DFT results

Q: What does DFT (PBEsol) give for Ga4Ti2Y [#139]?
A: The phonon resistivity ρph perpendicular to c at T = 300 K is 59.34 μΩ·cm, the e-ph resistivity at 300 K (I ∥ c) is 25.37 μΩ·cm, the dimensionless electron–phonon coupling λel-ph is 0.409 and the electron mean free path λ (300 K) is 4.400 nm.

Q: What does r2SCAN meta-GGA give for InAuBaGe2 [#107]?
A: The phonon resistivity ρph perpendicular to c at T = 300 K is 14.39 μΩ·cm, the e-ph resistivity at 300 K (I ∥ c) is 30.13 μΩ·cm, the dimensionless electron–phonon coupling λel-ph is 0.433 and the electron mean free path λ (300 K) is 9.916 nm.

Task: estimate the r2SCAN meta-GGA result for Cu3Al5 [P-6m2].
Answer: phonon resistivity ρph perpendicular to c at T = 300 K 7.386 μΩ·cm, e-ph resistivity at 300 K (I ∥ c) 10.77 μΩ·cm, dimensionless electron–phonon coupling λel-ph 0.291 and electron mean free path λ (300 K) 16.80 nm

Task: estimate the r2SCAN meta-GGA result for TiMoZn4 [P4/mmm].
Answer: phonon resistivity ρph perpendicular to c at T = 300 K 12.23 μΩ·cm, e-ph resistivity at 300 K (I ∥ c) 36.15 μΩ·cm, dimensionless electron–phonon coupling λel-ph 0.262 and electron mean free path λ (300 K) 11.03 nm

Q: What does DFT (PBEsol) give for WZrTa2C3 [#160] (constrained to the Ta2NbWC3 lattice)?
A: The phonon resistivity ρph perpendicular to c at T = 300 K is 57.83 μΩ·cm, the e-ph resistivity at 300 K (I ∥ c) is 57.62 μΩ·cm, the dimensionless electron–phonon coupling λel-ph is 0.589 and the electron mean free path λ (300 K) is 3.275 nm.

Q: What does r2SCAN meta-GGA give for AlAg2Sr [#166]?
A: The phonon resistivity ρph perpendicular to c at T = 300 K is 8.254 μΩ·cm, the e-ph resistivity at 300 K (I ∥ c) is 48.46 μΩ·cm, the dimensionless electron–phonon coupling λel-ph is 0.389 and the electron mean free path λ (300 K) is 10.97 nm.

Q: What does r2SCAN meta-GGA give for SnAuBa [#194]?
A: The phonon resistivity ρph perpendicular to c at T = 300 K is 54.87 μΩ·cm, the e-ph resistivity at 300 K (I ∥ c) is 524.5 μΩ·cm, the dimensionless electron–phonon coupling λel-ph is 0.792 and the electron mean free path λ (300 K) is 2.472 nm.

Q: What does r2SCAN meta-GGA give for BaZnGa3 [I-4m2]?
A: The phonon resistivity ρph perpendicular to c at T = 300 K is 22.98 μΩ·cm, the e-ph resistivity at 300 K (I ∥ c) is 31.29 μΩ·cm, the dimensionless electron–phonon coupling λel-ph is 0.533 and the electron mean free path λ (300 K) is 6.829 nm.

Q: What does DFT (PBEsol) give for rock-salt HfN [#225] (-1% (111) biaxial strain)?
A: The phonon resistivity ρph perpendicular to c at T = 300 K is 10.62 μΩ·cm, the e-ph resistivity at 300 K (I ∥ c) is 10.53 μΩ·cm, the dimensionless electron–phonon coupling λel-ph is 0.692 and the electron mean free path λ (300 K) is 6.351 nm.
In experiments on unstrained HfN (cubic, Fm-3m), the resistivity is 33 μΩ cm (298 K). In experiments on unstrained HfN (fcc, Fm-3m), the resistivity is 33 μΩ cm.

Task: estimate the DFT (PBEsol) result for ZrV2 [I4/mmm].
Answer: phonon resistivity ρph perpendicular to c at T = 300 K 50.95 μΩ·cm, e-ph resistivity at 300 K (I ∥ c) 75.26 μΩ·cm, dimensionless electron–phonon coupling λel-ph 1.138 and electron mean free path λ (300 K) 1.599 nm
When ZrV2 (Laves phase, Fd-3m) is measured, the electron–phonon coupling constant is 0.88.

Task: estimate the r2SCAN meta-GGA result for Cu2NbHfSi4 [#99] (constrained to the TiNbCu2Si4 lattice).
Answer: phonon resistivity ρph perpendicular to c at T = 300 K 13.79 μΩ·cm, e-ph resistivity at 300 K (I ∥ c) 60.45 μΩ·cm, dimensionless electron–phonon coupling λel-ph 0.184 and electron mean free path λ (300 K) 18.44 nm

Task: estimate the r2SCAN meta-GGA result for Ni2PdRuGe2 [#99].
Answer: phonon resistivity ρph perpendicular to c at T = 300 K 69.69 μΩ·cm, e-ph resistivity at 300 K (I ∥ c) 62.85 μΩ·cm, dimensionless electron–phonon coupling λel-ph 0.369 and electron mean free path λ (300 K) 3.674 nm

Q: What does r2SCAN meta-GGA give for γ''-Ni3Nb?
A: The phonon resistivity ρph perpendicular to c at T = 300 K is 9.442 μΩ·cm, the e-ph resistivity at 300 K (I ∥ c) is 16.59 μΩ·cm, the dimensionless electron–phonon coupling λel-ph is 0.176 and the electron mean free path λ (300 K) is 12.95 nm.

Q: What does r2SCAN meta-GGA give for V3Cu2 [I4/mmm]?
A: The phonon resistivity ρph perpendicular to c at T = 300 K is 30.78 μΩ·cm, the e-ph resistivity at 300 K (I ∥ c) is 61.48 μΩ·cm, the dimensionless electron–phonon coupling λel-ph is 0.515 and the electron mean free path λ (300 K) is 3.088 nm.

Q: What does r2SCAN meta-GGA give for Nb2Zn [I4/mmm]?
A: The phonon resistivity ρph perpendicular to c at T = 300 K is 66.08 μΩ·cm, the e-ph resistivity at 300 K (I ∥ c) is 31.82 μΩ·cm, the dimensionless electron–phonon coupling λel-ph is 0.626 and the electron mean free path λ (300 K) is 2.858 nm.

Task: estimate the r2SCAN meta-GGA result for Ti4Si2CN [#164].
Answer: phonon resistivity ρph perpendicular to c at T = 300 K 13.27 μΩ·cm, e-ph resistivity at 300 K (I ∥ c) 31.22 μΩ·cm, dimensionless electron–phonon coupling λel-ph 0.361 and electron mean free path λ (300 K) 7.588 nm

Q: What does r2SCAN meta-GGA give for Ag5Ti [#189]?
A: The phonon resistivity ρph perpendicular to c at T = 300 K is 24.96 μΩ·cm, the e-ph resistivity at 300 K (I ∥ c) is 31.11 μΩ·cm, the dimensionless electron–phonon coupling λel-ph is 0.398 and the electron mean free path λ (300 K) is 5.325 nm.

Q: What does r2SCAN meta-GGA give for HfPdNi2Ge2 [P4mm]?
A: The phonon resistivity ρph perpendicular to c at T = 300 K is 62.00 μΩ·cm, the e-ph resistivity at 300 K (I ∥ c) is 113.1 μΩ·cm, the dimensionless electron–phonon coupling λel-ph is 0.856 and the electron mean free path λ (300 K) is 1.885 nm.

Task: estimate the DFT (PBEsol) result for AlGa [R-3m].
Answer: phonon resistivity ρph perpendicular to c at T = 300 K 5.582 μΩ·cm, e-ph resistivity at 300 K (I ∥ c) 4.661 μΩ·cm, dimensionless electron–phonon coupling λel-ph 0.807 and electron mean free path λ (300 K) 10.15 nm

Task: estimate the r2SCAN meta-GGA result for Zn2Ca3Sr [#99].
Answer: phonon resistivity ρph perpendicular to c at T = 300 K 22.71 μΩ·cm, e-ph resistivity at 300 K (I ∥ c) 21.18 μΩ·cm, dimensionless electron–phonon coupling λel-ph 0.279 and electron mean free path λ (300 K) 8.928 nm

Task: estimate the r2SCAN meta-GGA result for AlVTi2C2 [#156] (constrained to the Ti2NbAlC2 lattice) (remark: doubtful).
Answer: phonon resistivity ρph perpendicular to c at T = 300 K 31.19 μΩ·cm, e-ph resistivity at 300 K (I ∥ c) 152.1 μΩ·cm, dimensionless electron–phonon coupling λel-ph 0.178 and electron mean free path λ (300 K) 9.047 nm

Q: What does r2SCAN meta-GGA give for Heusler ScPd2Sn [Fm-3m] (+3% uniaxial strain along [001], other dimensions held)?
A: The phonon resistivity ρph perpendicular to c at T = 300 K is 58.72 μΩ·cm, the e-ph resistivity at 300 K (I ∥ c) is 55.27 μΩ·cm, the dimensionless electron–phonon coupling λel-ph is 0.946 and the electron mean free path λ (300 K) is 3.143 nm.
Experimentally, unstrained ScPd2Sn (Fm-3m) has an electron–phonon coupling constant of 0.52 (polycrystal, by McMillan's formula, inverted McMillan formula from Tc and the Debye temperature). Experimentally, unstrained ScPd2Sn (Fm-3m) has a resistivity of 86.38 μΩ cm (polycrystal, 300 K, ac van der Pauw four-probe).

Task: estimate the r2SCAN meta-GGA result for MgTiIrPt [I-4m2].
Answer: phonon resistivity ρph perpendicular to c at T = 300 K 87.94 μΩ·cm, e-ph resistivity at 300 K (I ∥ c) 4.115 μΩ·cm, dimensionless electron–phonon coupling λel-ph 0.187 and electron mean free path λ (300 K) 15.20 nm

Q: What does r2SCAN meta-GGA give for In5PtCa [#123]?
A: The phonon resistivity ρph perpendicular to c at T = 300 K is 13.46 μΩ·cm, the e-ph resistivity at 300 K (I ∥ c) is 17.05 μΩ·cm, the dimensionless electron–phonon coupling λel-ph is 0.385 and the electron mean free path λ (300 K) is 11.60 nm.